DFT results

[DFT-PBEsol] rhombohedral Ga7P4As3 (space group R3): electron band mass = 0.07 mₑ
[r2SCAN+rVV10] β-BiI: electron band mass = 0.17 mₑ [measured: electron mass = 0.15 m_e (2.6e+18 carriers per cm³, in the basal plane, Shubnikov-de Haas cyclotron mass)]
[vdW-DF2] monoclinic Bi3LaO8 (space group Cm), +1.5% biaxial strain in the (100) plane: electron band mass = 1.97 mₑ
[DFT-r2SCAN] TiSiC2 (space group Cm), +2.4% biaxial strain in the (001) plane (remark: doubtful): electron band mass = 6.74 mₑ
[RPBE] tetragonal Mg3F2Br4 (space group I4/mmm): electron band mass = 0.39 mₑ
[DFT-PBEsol] orthorhombic SiO2 (space group Fddd), +1.2% uniaxial strain along [001]: electron band mass = 0.52 mₑ [measured: SiO2 (amorphous): electron mass = 0.5 m_e (film, tunnelling effective mass, thermally grown thin oxide, Fowler-Nordheim tunnelling)]
[DFT-PBE] β-NaFeO2-type MgSiN2, +0.5% biaxial strain in the (010) plane: electron band mass = 0.35 mₑ
[GFN1-xTB (tight binding)] rhombohedral B6N5P (space group R3) (remark: doubtful): electron band mass = 3.25 mₑ